Computed values

| Formula | Space group | Case | Method | Remark | Result | measured |
|---|---|---|---|---|---|---|
| AlMoHf6 | I4/mmm | - | GGA-PBEsol | - | energy of formation -0.1 eV per atom | - |
| V2ZrB2 | I4/mmm | niobium substitutional on vanadium, on 1 of 10 sublattice sites | optB88-vdW | doubtful: it includes the strain energy of another functional's geometry | substitution energy 0.6 eV | - |
| Nb2Cu3Al | P63/mmc | (10-10) surface, 4.3 Å film | HSE12s | - | largest spin moment on one atom 0.748 μB | - |
| V2Ca2O7 | C2/m | - | HSE | - | calculated band gap 4.9 eV | V2Ca2O7 (P-1): band gap 2.67 eV (powder, UV-visible absorption edge) |
| Ag2GeSTe2 | Cm | mercury substitutional on silver, on 1 of 12 sublattice sites | BLYP | - | calculated gap between filled and empty levels 0.000 eV | - |
| rhombohedral perovskite AlLaO3 | - | lead substitutional on aluminum, 25% Pb doping | N12 | - | net spin moment of the cell 0.947 μB; largest spin moment on one atom 0.239 μB | - |
| Ba4SnTe3S12 | Pm | - | HSE | - | onset of strong absorption (10 per μm) 2.526 eV | - |
| BeCs4P2(11-20) slab | R-3m | 14.9 Å thick film | r²SCAN | - | surface energy 0.3 J/m² | - |
| AgAu2Mg2(100) slab | P4/mbm | 11.2 Å thick film | r2SCAN+SOC | - | calculated band gap 0.0 eV | - |
| SnGe2Si5 | Pm | carbon substitutional on germanium (next to 3 Si and 1 Sn), on 1 of 8 sublattice sites | r²SCAN | - | substitution energy 1.5 eV | - |
| zinc-blende CdSe | F-43m | Ge substituting for Cd, 1 in 16 | HSE | doubtful: it includes the strain energy of another functional's geometry | substitution energy 1.9 eV | - |
| Ti3Si2 | P4/mbm | - | r2SCAN+D3(BJ)-ATM | - | density of states within about 0.4 eV of the Fermi level 0.728 states/eV per atom | - |
| SnGe3Te4 | Pm | copper substitutional on germanium (site 2 of 3), on 1 of 12 sublattice sites | vdW-DF2 | doubtful: it includes the strain energy of another functional's geometry | substitution energy 0.6 eV | - |
| MoFr2OCl5 | I4mm | neutral interstitial molybdenum, cell size N_atoms = 36 | r²SCAN | - | net spin moment of the cell 5.975 μB | - |
| Ag6Pd7(10-11) slab | R-3m | 8.8 Å thick film | HSE12s | - | work function 4.5 eV | - |
| PbCoNb | F-43m | - | SevenNet-0 (machine-learned potential) | - | volume 18 Å³ per atom | - |
| Hf11WO3 | P1 | far pair | PET-MAD-S 1.6 (machine-learned potential) | - | interaction energy of the pair (negative for attraction) -0.029 eV | - |
| Pt4Co | I4/m | - | GGA-PBEsol | - | bulk modulus 270 GPa | - |
| Ga8PAs4Sb3 | Cm | neutral antisite antimony on the arsenic sublattice (site 2 of 4), cell size N_atoms = 32 | revTPSS | - | calculated gap between filled and empty levels 0.167 eV | - |
| BaSrZr2O6 | I-42m | - | MACE-MPA-0 (machine-learned potential) | - | volume 15 Å³ per atom | - |
| Pb3SnS2Se2 | P4/mmm | (110) surface, 6.0 Å film | LDA | doubtful: it includes the strain energy of another functional's geometry | surface energy 0.3 J/m² | - |
| ZnPt2Ti3 | Pmma | manganese substitutional on titanium (next to 6 Pt, 4 Ti and 2 Zn), on 1 of 12 sublattice sites | GGA-PBEsol | - | density of states within about 0.4 eV of the Fermi level 0.902 states/eV per atom; spin polarisation near the Fermi level -0.20 %; net spin moment of the cell 0.608 μB; largest spin moment on one atom 2.407 μB | - |
| CdHgSSe | P3m1 | - | PET-OMat-S (machine-learned potential) | - | shear modulus (Hill average) 15.49 GPa; Young's modulus (Hill average) 41.82 GPa; elastic constant C11 67.58 GPa; elastic constant C12 38.77 GPa; elastic constant C13 31.65 GPa; elastic constant C33 78.85 GPa | - |
| RhMnCuSe4 | Imma | antimony substitutional on selenium (next to 1 Cu, 2 Mn and 1 Rh), on 1 of 16 sublattice sites | r²SCAN | not the ground state | density of states within about 0.4 eV of the Fermi level 0.375 states/eV per atom; spin polarisation near the Fermi level 38.00 %; net spin moment of the cell 12.01 μB; largest spin moment on one atom 3.599 μB | - |
| Ca3MgB16 | Pm | - | vdW-DF2 | - | energy of formation -0.3 eV per atom | - |
| HfS3 | P21/m | scandium substitutional on hafnium, on 1 of 8 sublattice sites | SCAN | doubtful: it includes the strain energy of another functional's geometry | substitution energy 0.8 eV | - |
| CrLiRb2I6 | P-3m1 | - | TASK | - | calculated band gap 1.2 eV | - |
| Sc4PS4 | I4/m | (110) surface, 11.5 Å film | LDA | - | work function 4.0 eV | - |
| RuTiO4 | P21/c | - | PBEsol+DMFT | - | largest lasting moment of a d shell in the paramagnet 1.198 μB; largest instantaneous moment of a d shell 1.859 μB; mass enhancement of the quasiparticles 2.455 | - |
| Al4CuAg2(010) slab | Imm2 | 9.6 Å thick film | r²SCAN | doubtful: the cell's symmetry or starting geometry may have kept it from a lower structure | mean distance to the nearest neighbour 2.647 Å; distance between the film's outermost nuclei 8.300 Å; shortest distance between two atoms 2.530 Å | - |
| In3AuMg12 | P4/mmm | neutral magnesium-site vacancy (site 5 of 5), 32-atom supercell, referenced to the pure elements | optB88-vdW | doubtful: it includes the strain energy of another functional's geometry | defect formation energy 0.5 eV | - |
| AlRh5Ti4(101) slab | P4/mmm | 5.7 Å thick film | HSE | - | work function 4.0 eV | - |